NASICON-type AgZr2(PO4)3 was studied in r2SCAN, where its calculated band gap Eg equals 4.42 eV.

Within r²SCAN+U, Mn1 O6 Sn2 Zn1 [R3] is found to have a calculated band gap Eg of 1.21 eV.

In1 O9 W3 [P6mm] was studied in r2SCAN, where its calculated band gap Eg equals 0.00 eV.

Within r²SCAN+U, Co1 Cr1 Cu2 O4 [P-3m1] is found to have a calculated band gap Eg of 1.43 eV.

Within r2SCAN, P1 Ru1 S1 [P2_1/c] is found to have a calculated band gap Eg of 0.69 eV.

Within r2SCAN, Ca1 Mo1 O6 Sr2 [Fm-3m] is found to have a calculated band gap Eg of 2.46 eV. Experiment gives Ca1 Mo1 O6 Sr2 (P21/c) an optical gap of 2.7 eV (at room temperature, from the onset of optical absorption).

Within r2SCAN, Ga1 O3 Sc1 [P6_3cm] is found to have a calculated band gap Eg of 3.93 eV.

Li1 S2 Sc1 [R-3m] was studied in r2SCAN, where its calculated band gap Eg equals 1.87 eV.